C6H4N2O2S3 (P21/c): calculated and measured properties

### Volume
| source | value | notes |
|---|---|---|
| r2SCAN+rVV10 | 12.39 Å³/atom | calculated |
| lab | 12.87 Å³/atom | 100 K, diffraction |